Computed values

- RbCuTe3 (C2/c), (001) slab, 15.4 Å film: LDA work function 4.9 eV
- CoPt4 (I4/mmm): HSE06 mean density of states in a window of roughly ±0.4 eV centred on EF 0.615 states/eV per atom, spin polarization near the Fermi level -17.35 %, maximum atom-resolved spin moment 2.395 μB
- NbV3O10 (Pm): LDA calculated width of the largest electronic gap close to EF 1.659 eV, calculated E_LUMO − E_HOMO 1.659 eV
- cubic SrTiO3 (Pm-3m): LAK calculated width of the largest electronic gap close to EF 2.444 eV, calculated E_LUMO − E_HOMO 2.444 eV; vs experimental value: band gap = 3.2 eV (powder, photoelectrochemical photocurrent spectrum)
- Ta8Mo (I4/mmm), (110) slab, 13.9 Å film: r²SCAN work function 4.8 eV
- TiNb7 (I4/mmm): HSEsol mean density of states in a window of roughly ±0.2 eV centred on EF 1.294 states/eV per atom
- Y4Ir2Pd (R-3m), lutetium incorporated on the yttrium sublattice (7-fold site), 1 in 16: GGA-PBEsol mean density of states in a window of roughly ±0.4 eV centred on EF 0.513 states/eV per atom
- MgZrAl, thin film exposing the (10-10) face, about 14 Å thick (on the ordered crystal's own axes), with Ga for the outermost Al: HISS (remark: doubtful: the average over energy may be far from the value at the Fermi level itself, and can even change the other way) mean density of states in a window of roughly ±0.2 eV centred on EF 0.602 states/eV per atom
- Ta2CN (Cmc21), (110) slab, 4.1 Å film: GGA-PBEsol work function 3.2 eV
- ordered Hf0.25Zr0.75Se2 (R-3m), neutral lithium at an interstitial site, 24-atom cell, from the pure elements: r2SCAN+rVV10 (remark: doubtful: it includes the strain energy of another functional's geometry) defect formation energy -1.9 eV
- CuCr2Te4 (I41/amd), gallium incorporated on the copper sublattice, 1 in 4: HSE06 energy of substitution -0.7 eV
- famatinite-type Cu3AsSe4, bismuth incorporated on the arsenic sublattice, 1 in 4: HISS mean density of states in a window of roughly ±0.4 eV centred on EF 0.036 states/eV per atom
- Ba2CdH6 (I4/mmm): evGW@r2SCAN calculated width of the largest electronic gap close to EF 2.515 eV, calculated E_LUMO − E_HOMO 2.515 eV
- Ta2Nb (I4/mmm), (100) slab, 9.8 Å film: r2SCAN+SOC (remark: doubtful: it includes the strain energy of another functional's geometry) surface energy σ 2.6 J m⁻²
- MgCd6Se3Te4 (R3m), indium incorporated on the cadmium sublattice (site 5 of 6), 1 in 18: r2SCAN+D4 energy of substitution 0.8 eV
- RbC2N2I3 (Pmmn), neutral missing nitrogen atom, 32-atom cell: HSE06 (remark: doubtful) calculated width of the largest electronic gap close to EF 1.686 eV